{"compound": "Ir6 Mo1 V1", "space_group": "P-6m2", "method": "r²SCAN", "shortest Mo–Ir bond length [Å]": 2.69, "shortest V–Ir bond length [Å]": 2.69}
{"compound": "Al1 Au1 Ta2", "space_group": "Pmmm", "method": "r²SCAN", "Ta-5d N(E_F) per eV per Ta atom": 0.69, "Au-5d N(E_F) per eV per Au atom": 0.11, "Al-3p N(E_F) per eV per Al atom": 0.18}
{"compound": "As2 Au4 Ba1", "space_group": "C2/m", "method": "r²SCAN+rVV10", "absorptive part of the interband relative permittivity at 0.5 eV": 24, "absorptive part of the interband relative permittivity at 0.75 eV": 23, "absorptive part of the interband relative permittivity at 1 eV": 22, "absorptive part of the interband relative permittivity at 1.25 eV": 18, "absorptive part of the interband relative permittivity at 1.5 eV": 17, "absorptive part of the interband relative permittivity at 2 eV": 16}
{"compound": "Cs2KIrCl6", "space_group": "Fm-3m", "method": "r²SCAN+rVV10", "shortest Ir–Cl bond length [Å]": 2.35, "shortest K–Cl bond length [Å]": 2.92, "shortest Cs–Cl bond length [Å]": 3.73}
{"compound": "Ga2 Mg1 Pd1 Zn1", "space_group": "P2_1/m", "method": "r²SCAN", "Ga 4p orbital occupancy per atom": 2.6, "E_F-referenced center of mass of the occupied Ga 4p partial DOS [eV]": -3.70}
{"compound": "Br3 Fe1 H4 N1", "space_group": "P1", "method": "r²SCAN+U+rVV10", "magnetic moment per atom [μ_B/atom]": 0.0}
{"compound": "C1 Sn3 Zr5", "space_group": "P6_3/mcm", "method": "r²SCAN", "second-order elastic constant C11 [GPa]": 223, "second-order elastic constant C12 [GPa]": 79.9, "second-order elastic constant C13 [GPa]": 62.0, "second-order elastic constant C33 [GPa]": 231, "second-order elastic constant C44 [GPa]": 76.8}
{"compound": "Ca1 Co5 Si3", "space_group": "Cmcm", "method": "r²SCAN", "Ca-3d N(E_F) per eV per Ca atom": 0.24, "Co-3d N(E_F) per eV per Co atom": 0.51, "Si-3p N(E_F) per eV per Si atom": 0.25}
{"compound": "Ca4 Cu5 P6", "space_group": "Cmcm", "method": "HSE06", "calculated energy band gap [eV]": 0.0}
{"compound": "K4Na2Pd(HIO6)2·8H2O", "space_group": "P-1", "method": "r²SCAN", "E_f [eV per atom]": -1.1}
{"compound": "Sr2CaBiO6", "space_group": "P21/c", "method": "r²SCAN", "Bi 6s orbital occupancy per atom": 0.9, "E_F-referenced center of mass of the occupied Bi 6s partial DOS [eV]": -7.91, "Bi 6p orbital occupancy per atom": 1.1, "E_F-referenced center of mass of the occupied Bi 6p partial DOS [eV]": -3.30, "O 2p orbital occupancy per atom": 5.1, "E_F-referenced center of mass of the occupied O 2p partial DOS [eV]": -1.28}
{"compound": "Ir1 Ru1", "space_group": "Pmmn", "method": "r²SCAN", "unscreened free-electron (Drude) plasma energy [eV]": 8.33, "lowest unscreened intraband plasma energy over electric-field directions [eV]": 7.94, "absorptance averaged over the solar spectrum in the opaque limit [%]": 28, "luminous transmittance of a 10 nm thick film [%]": 7, "hyperbolic bandwidth [eV]": 0.00, "interband ε_2 averaged over 800–2500 nm": 47}
{"compound": "Ag1 Au1 In3 Pd1 Y3", "space_group": "P-6", "method": "r²SCAN", "modulus of elasticity in shear [GPa]": 40.7, "Young's modulus (Y) [GPa]": 106, "transverse contraction ratio": 0.30, "D_calc [g cm⁻³]": 8.39, "inverse volume compressibility [GPa]": 87.7, "universal anisotropy": 1.2}
{"compound": "Cs2TlSbO4", "space_group": "I-4", "method": "r²SCAN+rVV10", "valence-band hole effective mass within the ab plane [m_0]": 6.2, "effective hole mass along the crystallographic c axis [m_0]": 6.5}
{"compound": "Ag2 Al1 Zn1", "space_group": "Pmm2", "method": "r²SCAN", "remark": "metallic, and in good metals electrons carry most of the heat", "bulk/shear modulus ratio": 3.97, "longitudinal wave speed c_L [km/s]": 4.12, "shear wave velocity [km/s]": 1.79, "mean sound velocity v_m [km/s]": 2.02, "T_D [K]": 239, "κ_ph,min [W/(m·K)]": 0.67}
{"compound": "Au1 Cs1 Mg1 S2", "space_group": "Cmme", "method": "r²SCAN+rVV10", "energy separation between the two highest valence bands [eV]": 0.47}
{"compound": "Ba5 Cr3 O13", "space_group": "P2_1", "method": "r²SCAN+U shifted to the HSE06 gap", "static refractive index n(0)": 2.03, "optical permittivity ε_opt": 4.11, "refractive index at 589 nm": 1.87, "long-wavelength Δn": 0.125, "Δn(589 nm)": 0.302, "absorption threshold for vertical transitions at α = 1 μm⁻¹ [eV]": 1.71}
{"compound": "F6 K1 Os1", "space_group": "R-3", "method": "r²SCAN", "atomic volume [A^3/atom]": 15, "experiment": "volume = 15.14 Å³/atom (diffraction)"}
{"compound": "Sr2GaCmO5", "space_group": "Fmmm", "method": "r²SCAN", "electron effective mass m* [m_0]": 0.49}
{"compound": "Nb2 Ta1 W1", "space_group": "F-43m", "method": "r²SCAN", "second-order elastic constant C11 [GPa]": 316, "second-order elastic constant C12 [GPa]": 165, "second-order elastic constant C44 [GPa]": 39.5}
{"compound": "BaCa2(AsO4)2", "space_group": "R-3", "method": "r²SCAN", "compression modulus [GPa]": 88}
{"compound": "C10H10Br8N2Sn", "space_group": "P-1", "method": "r²SCAN+rVV10", "energy separation between the two highest valence bands [eV]": 0.02}
{"compound": "Rb3V2Cl2F5", "space_group": "I4/mmm", "method": "r²SCAN+U", "energy above the convex hull [meV/atom]": 28, "D_calc [g cm⁻³]": 3.88}
{"compound": "Co1 Cu1 S4", "space_group": "P2/m", "method": "r²SCAN", "average Bader volume per Cu atom [Å^3]": 10.7, "average Bader volume per Co atom [Å^3]": 10.0, "average Bader volume per S atom [Å^3]": 18.0}